DFT results

At the DFT-PBEsol level, Rh2LaB2C (No. 139) shows a crystal density of 8.254 g/cm³, an average nearest-neighbor distance of 1.938 angstrom, an a of 3.850 angstrom, a c lattice constant of 10.27 angstrom and a mean Rh-site bond distance (CN = 4) of 2.200 angstrom. In experiments on Rh2LaB2C (I4/mmm), a = 3.896, c = 10.247 Å (polycrystal, powder X-ray diffraction).

At the DFT-PBEsol level, CsCl-type AgMg (ε_biax = +1.6% in the (110) plane) shows a crystal density of 6.069 g/cm³, an average nearest-neighbor distance of 2.839 angstrom, a minimum first-shell distance around Mg of 2.839 angstrom, a longest Mg–X distance (X = first-shell neighbor) of 2.890 angstrom and a strain perpendicular to the (110) plane of -1.087 %. In experiments on unstrained AgMg (beta', Pm-3m), the density is 6.111 g/cm³ (single crystal, 77 K).

At the DFT-PBEsol level, antifluorite sodium monoxide shows a crystal density of 2.422 g/cm³, an average nearest-neighbor distance of 2.399 angstrom, an a of 5.540 angstrom and a mean O-site bond distance (CN = 8) of 2.399 angstrom. In experiments on it, the density is 2.395 g/cm³ and a = 5.55 Å (fluorite, X-ray diffraction).

According to DFT-PBEsol, Nb3TiC4 (No. 221) has a crystal density of 7.230 g/cm³, an average nearest-neighbor distance of 2.207 angstrom, an a of 4.415 angstrom, an average distance between Ti and its 6 nearest neighbours of 2.207 angstrom and an average distance between Nb and its 6 nearest neighbours of 2.207 angstrom.

According to DFT-PBEsol, B2 ruthenium monosilicide has a crystal density of 8.703 g/cm³, an average nearest-neighbor distance of 2.520 angstrom, an a of 2.910 angstrom and a mean Si-site bond distance (CN = 12) of 2.650 angstrom. Measurements on it find a density of 8.5 g/cm³ (β, B2) and a = 2.909 Å (CsCl type).

At the DFT-PBEsol level, RbCs2Cl3 (No. 164) shows a crystal density of 3.904 g/cm³, an average nearest-neighbor distance of 3.446 angstrom, an a of 5.676 angstrom, a c lattice constant of 6.976 angstrom, an average distance between Cs and its 8 nearest neighbours of 3.487 angstrom and an average distance between Rb and its 8 nearest neighbours of 3.467 angstrom.

According to DFT-PBEsol, CsIn (Fd-3m) has a crystal density of 5.577 g/cm³, an average nearest-neighbor distance of 3.632 angstrom, an a of 8.388 angstrom and a mean Cs-site bond distance (CN = 8) of 3.632 angstrom.

According to DFT-PBEsol, halite (common salt) (uniaxial [110] strain of +1.6%) has a crystal density of 2.202 g/cm³, an average nearest-neighbor distance of 2.792 angstrom, a minimum first-shell distance around Cl of 2.792 angstrom, a longest Cl–X distance (X = first-shell neighbor) of 2.810 angstrom and an average Poisson strain of -0.449 %. In the lab, unstrained NaCl (face-centred cubic, Fm-3m) shows a density of 2.16 g/cm³.

According to DFT-PBEsol, Ti2CN (No. 123) has a crystal density of 5.282 g/cm³, an average nearest-neighbor distance of 2.123 angstrom, an average distance between C and its 6 nearest neighbours of 2.123 angstrom and an average distance between N and its 6 nearest neighbours of 2.123 angstrom.

At the DFT-PBEsol level, potassium fluoride (No. 225) (ε_biax = +1.5% in the (001) plane) shows a crystal density of 2.518 g/cm³, an average nearest-neighbor distance of 2.639 angstrom, a minimum first-shell distance around F of 2.639 angstrom, a longest F–X distance (X = first-shell neighbor) of 2.695 angstrom and a strain perpendicular to the (001) plane of -0.606 %. Experimentally, unstrained KF (cubic, Fm-3m) has a density of 2.48 g/cm³ (298 K).

According to DFT-PBEsol, AlCuAu2 (No. 119) has a crystal density of 13.48 g/cm³, an average nearest-neighbor distance of 2.687 angstrom, an a of 3.800 angstrom, a c lattice constant of 8.265 angstrom and a mean Au-site bond distance (CN = 12) of 2.767 angstrom.

According to DFT-PBEsol, SrIr2 (Fd-3m) (+3% biaxial strain in the (001) plane) has a crystal density of 13.68 g/cm³, an average nearest-neighbor distance of 2.835 angstrom, a minimum first-shell distance around Ir of 2.701 angstrom, a longest Ir–X distance (X = first-shell neighbor) of 2.782 angstrom and a strain perpendicular to the (001) plane of -3.121 %.